Computed values

Task: estimate the AM05 result for SnRuGe (F-43m) (remark: without LO-TO splitting).
Answer: highest phonon wavenumber at q = 0 (without LO–TO splitting) 174 cm-1

Task: estimate the DFT-r2SCAN result for F6FeV (R-3) ((0001)-plane biaxial strain: +2%).
Answer: magnetic moment 0.38 μ_B/atom

Q: What does DFT-HSE06 give for Sc2Si (Cmcm)?
A: The computed bandgap is 0.00 eV.

Q: What does DFT-HSE06 give for H6K2MgZn (Fm-3m)?
A: The D_calc is 2.389 g cm⁻³, the mean nearest-neighbour (NN) spacing is 2.091 Å, the lattice constant a is 7.850 Å and the mean interatomic distance between hydrogen and its 2 nearest neighbouring atoms is 1.962 Å.

Task: estimate the PET-OMAD-S (machine-learned potential) result for GeSi (Pmma).
Answer: polycrystalline transverse sound velocity 3.384 km/s and Debye temperature (elastic) 404.1 K

Q: What does mBEEF give for GaHf2Sb3 (P-4m2)?
A: The cell volume per atom is 21.4 Å3/atom.

Task: estimate the DFT-HSE06 result for CuGe4Ni (R-3m).
Answer: computed bandgap 0.00 eV

Task: estimate the DFT-HSE06 result for Cr2FeS4 (C2/m) ((001)-plane biaxial strain: -2.4%).
Answer: cell volume per atom 12.9 Å3/atom
Experiment gives unstrained Cr2FeS4 (Fd-3m) a volume of 17.85 Å³/atom (diffraction).

Task: estimate the DFT-PBEsol result for CNb2 (P-3m1) ((10-10)-plane biaxial strain: +1.6%) (remark: without LO-TO splitting).
Answer: highest phonon wavenumber at q = 0 (without LO–TO splitting) 657 cm-1

Task: estimate the DFT-HSE06 result for CoGa2Ta (F222).
Answer: mean density of states in a window of roughly ±0.4 eV centred on EF 0.456 states/eV per atom and highest Γ-point phonon frequency of the simulation cell 266.9 cm-1

Q: What does DFT-r2SCAN give for GeO6Ru2 (P-31m)?
A: The D_calc is 6.989 g cm⁻³, the mean nearest-neighbour (NN) spacing is 1.909 Å, the lattice constant a is 4.784 Å, the c lattice constant is 4.445 Å and the average distance from the Ge site to its 6 nearest neighbors is 1.887 Å.

Task: estimate the HISS result for Ag2Pd2Zn (I4/mmm).
Answer: mean density of states in a window of roughly ±0.2 eV centred on EF 0.190 states/eV per atom, modulus of rigidity (Hill average) 45.37 GPa, Hill-averaged Young's modulus 120.6 GPa, C11 172.2 GPa, C12 81.63 GPa and C13 102.3 GPa

Q: What does DFT-r2SCAN give for Cl3CoTl (P63/mmc) ((10-10)-plane biaxial strain: -1.6%) (remark: doubtful: the cells may be in different spin or electronic states, so their differences needn't come from the stated change)?
A: The elastic strain energy is 0.761 meV atom⁻¹ and the mean in-plane normal stress in the tension-positive convention is -0.625 GPa.

Task: estimate the DFT-PBEsol result for LaCo2Sn2B (P4/mmm) (remark: doubtful: it relaxed to a cell whose proportions differ from the given one's by over 8%).
Answer: cell volume per atom 16.8 Å3/atom

Task: estimate the Stillinger-Weber (force field) result for Hg3STe2 (Cmc21).
Answer: bulk modulus 48 GPa

Task: estimate the mBEEF result for GaScY (P4/nmm).
Answer: cell volume per atom 24.4 Å3/atom